We ran DFT (r2SCAN) on ruthenium diselenide (RuSe2) (space group Pa-3, #205) and found that its V/N is 18 Å³/atom. In the lab, it shows a volume of 17.42 Å³/atom (diffraction). We ran DFT-PBE on ordered Sn0.375Si0.125Ge0.5 (space group P-43m, #215) (+0.8% equibiaxial strain in (001)) and found that its V/N is 28 Å³/atom. We ran DFT-PBEsol on GeN4Si2 (space group P21/m, #11) (+1% uniaxial strain parallel to [010]) and found that its V/N is 11 Å³/atom. We ran DFT-PBEsol on tritungsten carbide (W3C) (space group Pnma, #62) and found that its V/N is 13 Å³/atom. When vacancy-ordered double perovskite cesium hexachloroplumbate(IV) (+1.5% uniaxial strain parallel to [111]) is calculated with MACE-MPA-0 (machine-learned potential), the V/N is 37 Å³/atom. As measured, unstrained Cs2PbCl6 (Fm-3m) has a volume of 31.57 Å³/atom (diffraction). We ran DFT-PBEsol on PtCu3Al8 (space group C222) (-1% biaxial strain in the (100) plane) and found that its V/N is 15 Å³/atom. We ran PW91 on wurtzite ZnO (space group P63mc) (+1.5% biaxial strain in the (0001) plane) and found that its V/N is 12 Å³/atom. Measurements on unstrained ZnO (P63mc) find a volume of 11.90 Å³/atom (293 K, diffraction). When cubic CsGeBr3 (space group Pm-3m) is calculated with AM05, the V/N is 34 Å³/atom. We ran DFT-PBE on ordered ZnS0.5Se0.5 (space group Ima2, #46) and found that its V/N is 22 Å³/atom. We ran PET-MAD-S 1.6 (machine-learned potential) on AgClSeSr (space group P4/nmm, #129) and found that its V/N is 24 Å³/atom. We ran DFT-PBEsol on LaNiZn2 (space group Cmmm, #65) and found that its V/N is 19 Å³/atom. When Al2AsBi (space group R3m, #160) is calculated with DFT (LDA), the V/N is 27 Å³/atom. We ran DFT-PBE on C4HfMo2Ti (space group C2/m, #12) (-3% uniaxial strain parallel to [010]) and found that its V/N is 11 Å³/atom. When SSe2TeZn4 (space group Pmm2, #25) (-1% uniaxial strain parallel to [100]) is calculated with MACE-MPA-0 (machine-learned potential), the V/N is 24 Å³/atom. When AgO2Y (space group P63/mmc, #194) (-0.5% equibiaxial strain in (11-20)) is calculated with PET-OMAD-S (machine-learned potential), the V/N is 16 Å³/atom. When ordered In0.5Ga0.5P (space group P3m1, #156) (P3m1 configuration, 12% heteroatomic pairs) is calculated with PET-MAD-S 1.6 (machine-learned potential), the V/N is 23 Å³/atom.